Nb$_{3}$Se$_{2}$Te$_{6}$W (P3m1, trigonal) was studied in rVV10, where its energy of formation equals -0.35 eV/atom. InLiP$_{2}$Y (Pmmm, orthorhombic) was studied in PET-OMAD-S (machine-learned potential), where its energy of formation equals -0.70 eV/atom. Within MS2, I$_{6}$Pb$_{2}$Sn (P3m1, trigonal) (remark: doubtful: it includes the strain energy of another functional's geometry) is found to have an energy of formation of -0.68 eV/atom. Within LDA, ordered Cd$_{0.5}$Mg$_{0.5}$Te (P3m1, trigonal) is found to have an energy of formation of -0.55 eV/atom. In experiments on Co2Nb (Fd-3m), the formation enthalpy is -13.7 kcal/mol (298 K). Co$_{2}$Nb (Fd-3m, cubic) was studied in LDA, where its energy of formation equals -0.24 eV/atom. When O3Sc2 (Ia-3) is measured, the formation enthalpy is -1908.7 kJ/mol (298 K). Within PBE, O$_{3}$Sc$_{2}$ (R-3, rhombohedral) (remark: doubtful: it includes the strain energy of another functional's geometry) is found to have an energy of formation of -3.48 eV/atom. ordered ScIn$_{0.5}$Al$_{0.5}$O$_{3}$ (R3, rhombohedral) was studied in WC, where its energy of formation equals -2.99 eV/atom. AlBaLaO$_{4}$ (I4mm, tetragonal) was studied in SevenNet-l3i5 (machine-learned potential) (remark: doubtful: it relaxed to a cell whose proportions differ from the given one's by over 8%), where its energy of formation equals -3.05 eV/atom. CSiTaW (C2/m, monoclinic) was studied in PBE (remark: doubtful: it includes the strain energy of another functional's geometry), where its energy of formation equals -0.18 eV/atom. CoF$_{6}$FeNa$_{2}$ (C2/m, monoclinic) was studied in PBE, where its energy of formation equals -2.18 eV/atom. Within PET-MAD-S 1.6 (machine-learned potential), Bi$_{2}$GeS$_{2}$Te$_{2}$ (I-4m2, tetragonal) is found to have an energy of formation of -0.09 eV/atom. Experiment gives O3PbTi (P4mm) a formation enthalpy of -1191 kJ/mol (single crystal, 298 K, Knudsen effusion mass spectrometry with DSC heat capacities). tetragonal perovskite O$_{3}$PbTi was studied in PBE, where its energy of formation equals -2.31 eV/atom. Within PBE, Co$_{12}$Fe$_{5}$Y$_{2}$ (R-3m, rhombohedral) is found to have an energy of formation of -0.10 eV/atom. Within r²SCAN, CoSi$_{2}$V (Pmmm, orthorhombic) is found to have an energy of formation of -0.27 eV/atom. half-Heusler NiSiTi was studied in PBEsol, where its energy of formation equals -0.82 eV/atom. Within PET-OMat-S (machine-learned potential), Au4PdIn2Sn (Pmm2) is found to have an energy of formation of -0.16 eV/atom. ordered Zr$_{0.5}$Ti$_{0.5}$Si (P2/m, monoclinic) was studied in LAK, where its energy of formation equals -0.44 eV/atom. Experimentally, PdSi (Pnma) has a formation enthalpy of -57.8 kJ/mol. Within PW91, PdSi (P63/mmc) is found to have an energy of formation of -0.35 eV/atom. Within r2SCAN+rVV10, ordered Sc$_{0.4}$In$_{0.4}$Al$_{0.2}$N (R3m, rhombohedral) (remark: doubtful: it includes the strain energy of another functional's geometry) is found to have an energy of formation of -1.16 eV/atom. BiN$_{4}$O$_{4}$Ta$_{3}$ (Cm, monoclinic) was studied in PBEsol, where its energy of formation equals -1.42 eV/atom. ordered PdNiGe$_{0.5}$Si$_{1.5}$ (Pm, monoclinic) was studied in SevenNet-l3i5 (machine-learned potential), where its energy of formation equals -0.45 eV/atom. N$_{5}$Nb$_{4}$Zr (R-3m, rhombohedral) was studied in PET-OMat-S (machine-learned potential), where its energy of formation equals -1.09 eV/atom. HfN$_{3}$Ti$_{2}$ (C2/m, monoclinic) was studied in PBEsol, where its energy of formation equals -1.94 eV/atom. ClNPd$_{2}$ (P4$_{2}$, tetragonal) was studied in SevenNet-l3i5 (machine-learned potential), where its energy of formation equals 0.40 eV/atom.